DFT results

We ran LDA (VWN) on rubidium iridium sulfide (RbIrS$_{2}$) (P$\bar{3}$m1) and found that its calculated band gap is 1.09 eV.
We ran r²SCAN0 on CsSiS$_{3}$ (P$\bar{1}$) (+1.5% uniaxial strain along [100]) and found that its calculated band gap is 4.21 eV.
When K2Li4LaAcAs4 (C2/m) (+0.5% biaxial strain in the (001) plane) is calculated with HISS+SOC, the calculated band gap is 1.60 eV.
We ran HSE06+D3(BJ) on TaPt2SSe5 (P3m1) (-0.8% biaxial strain in the (0001) plane) and found that its calculated band gap is 0.00 eV.
When Cs$_{2}$KZrOH$_{5}$ (I4mm) is calculated with r2SCAN, the calculated band gap is 2.26 eV.
When CdI2-type SiS2 (P-3m1) (+3% biaxial strain in the (0001) plane, other dimensions held) is calculated with HSE06+D3, the calculated band gap is 2.25 eV.
When magnesium aluminum sulfide (MgAl$_{2}$S$_{4}$) (R$\bar{3}$m) is calculated with DD-RSH-CAM, the calculated band gap is 3.78 eV. In the lab, MgAl2S4 (Pnma) shows an optical gap of 4.33 eV (at 13 K, by optical absorption, on a single crystal).
We ran LDA on ZnSiN$_{2}$ (R3m) (at 3 GPa) and found that its calculated band gap is 1.00 eV.
We ran DD-r²SCANH on Al3P2As (Imm2) (+0.8% biaxial strain in the (001) plane) and found that its calculated band gap is 2.31 eV.
When strontium lanthanum palladium arsenide (SrLaPd$_{4}$As$_{4}$) (Cmmm) is calculated with TM, the calculated band gap is 0.00 eV.
When tungsten aluminum oxide (WAlO$_{4}$) (Cmmm) (-3% uniaxial strain along [001]) is calculated with HSE06, the calculated band gap is 0.00 eV.
We ran MVS on Li$_{2}$MoOF$_{5}$ (Cm) and found that its calculated band gap is 1.54 eV.
When barium strontium antimonide (BaSr$_{2}$Sb$_{2}$) (P$\bar{3}$m1) is calculated with evGW@r²SCAN, the calculated band gap is 1.30 eV.
We ran HSE06 on Ca3NP (P63/mmc) and found that its calculated band gap is 1.39 eV.
We ran LDA on TiRhCuGa intermetallic (F$\bar{4}$3m) (+2.4% biaxial strain in the (111) plane) and found that its calculated band gap is 0.00 eV.
When PbAt$_{2}$ (Cmc2$_{1}$) is calculated with HSE06, the calculated band gap is 2.10 eV.